Crystal  Space group  System  Theory  Remark  Result  experiment
orthorhombic strontium vanadium oxide SrV6O16  Amm2  -  PBE+U  -  highest spin magnetic moment among all atomic sites 0.000 μB  -
rhombohedral chromium vanadium oxide CrVO3  R3c  [1-100]–[11-20] shear strain: +4.5%  HSEsol  -  highest spin magnetic moment among all atomic sites 2.387 μB  -
trigonal FeAlNAs  P3m1  -  DFT-HSE06  not the ground state  highest spin magnetic moment among all atomic sites 3.893 μB  -
orthorhombic Ni6OF11  Amm2  -  PBE+U  -  highest spin magnetic moment among all atomic sites 1.860 μB  -
CaMnAsBi  I4/mmm  -  DFT-PBE  -  highest spin magnetic moment among all atomic sites 3.545 μB  -
1T-Li2MnO2  -  uniaxial strain ∥ [0001]: +1.5%  DFT (LDA)  -  highest spin magnetic moment among all atomic sites 4.286 μB  -
alpha-MnSO4  -  -  DFT-PBEsol  -  highest spin magnetic moment among all atomic sites 4.520 μB  ordered moment = 4.8 μB (orthorhombic, for Mn, 4.2 K)
Cr2O3  R-3c  +2.4% shear strain between [11-20] and [1-100]  DFT (LDA)  -  highest spin magnetic moment among all atomic sites 2.184 μB; energy relative to the unstrained structure 0.971 meV per atom; τ 1.536 GPa  unstrained Cr2O3 (corundum, R-3c): ordered moment = 2.76 μB (for Cr)
tetragonal cadmium iron oxide CdFe2O4  I41/amd  +2% isotropic strain within the (001) plane  DFT-r2SCAN  -  highest spin magnetic moment among all atomic sites 4.075 μB  -
orthorhombic potassium nickel bismuth antimonide K6NiBi3Sb2  Pmmn  -  DFT-PBE  -  highest spin magnetic moment among all atomic sites 0.000 μB  -
rhombohedral ErTlSeTe  R3m  -  HSEsol  -  highest spin magnetic moment among all atomic sites 2.632 μB  -
FeInO2Cl2  -  2D slab  HSEsol  -  highest spin magnetic moment among all atomic sites 4.203 μB  -
tetragonal Ca3V2O5F2  I4/mmm  -  DFT-r2SCAN  -  highest spin magnetic moment among all atomic sites 1.690 μB  -
antiperovskite MgCo3C  -  -  PW91  -  highest spin magnetic moment among all atomic sites 0.392 μB  -
monoclinic MnPS3  C2/m  -  DFT-PBE  -  highest spin magnetic moment among all atomic sites 4.084 μB  ordered moment = 4.43 μB (monoclinic layered, antiferromagnetic, for Mn, neutron powder diffraction)
trigonal ordered VS1.5Se0.5  P3m1  -  PBE+D3(BJ)  -  highest spin magnetic moment among all atomic sites 0.326 μB  -
trigonal La3Ni5SiO14  P3  -  PBE+U  -  highest spin magnetic moment among all atomic sites 1.940 μB  -
Sr2V3Ir  P63/mmc  -  DFT-PBE  -  highest spin magnetic moment among all atomic sites 0.000 μB  -
orthorhombic Fe2MnAs2O10  Fddd  -  DFT-r2SCAN  -  highest spin magnetic moment among all atomic sites 4.520 μB  -
rhombohedral copper cobalt oxide CuCo7O8  R-3m  constrained to the LiCo7O8 lattice  DFT-PBE  -  highest spin magnetic moment among all atomic sites 2.373 μB  -
rhombohedral cadmium nickel iron oxide CdNiFe4O8  R3m  constrained to the MgNiFe4O8 lattice  LDA+U  -  highest spin magnetic moment among all atomic sites 4.185 μB  -
rhombohedral nickel indium vanadium oxide Ni2InVO6  R3  -  DFT-r2SCAN  -  highest spin magnetic moment among all atomic sites 1.610 μB  -
Nb7Mn6B2C6  P6/m  -  DFT-PBE  -  highest spin magnetic moment among all atomic sites 1.090 μB  -
rhombohedral chromium fluoride CrF3  R-3c  +2.4% isotropic strain within the (0001) plane  DFT-PBEsol  -  highest spin magnetic moment among all atomic sites 2.375 μB; energy relative to the unstrained structure 2.048 meV per atom; mean in-plane stress (negative in compression) 1.211 GPa  unstrained CrF3 (rhombohedral VF3 type, R-3c): ordered moment = 3 μB (for Cr, neutron diffraction)
trigonal KMgNiO6I  P312  +1.2% isotropic strain within the (0001) plane  DFT-PBEsol  -  highest spin magnetic moment among all atomic sites 1.518 μB; energy relative to the unstrained structure 3.002 meV per atom; mean in-plane stress (negative in compression) 2.904 GPa  -
Na3CrCo2O6  C2/m  -  PBE+U  -  highest spin magnetic moment among all atomic sites 2.930 μB  -
orthorhombic iron cobalt fluoride FeCoF4  Cmmm  uniaxial strain ∥ [010]: -2.4%  DFT-HSE06  -  highest spin magnetic moment among all atomic sites 3.731 μB  -
orthorhombic lead titanium vanadium sulfide Pb2TiVS6  Pmm2  -  DFT-r2SCAN  -  highest spin magnetic moment among all atomic sites 1.112 μB  -
monoclinic cadmium manganese selenide CdMnSe2  Pm  -  PBE0  -  highest spin magnetic moment among all atomic sites 4.468 μB  -
hexagonal barium copper sulfide Ba2CuS3  P-6  at p = 1.5 GPa  DFT-PBE  -  highest spin magnetic moment among all atomic sites 0.323 μB  -
cadmium nickel bromide CdNi2Br6  -  2D slab, uniaxially strained in-plane by +2%, normal to a shortest lattice vector  DFT-PBEsol  -  highest spin magnetic moment among all atomic sites 1.342 μB; energy relative to the unstrained structure 1.739 meV per atom; uniaxial stress (tension positive) 0.769 N/m  -
rhombohedral cesium manganese nickel fluoride Cs4Mn3NiF12  R-3m  -  PBE+U  -  highest spin magnetic moment among all atomic sites 4.670 μB  -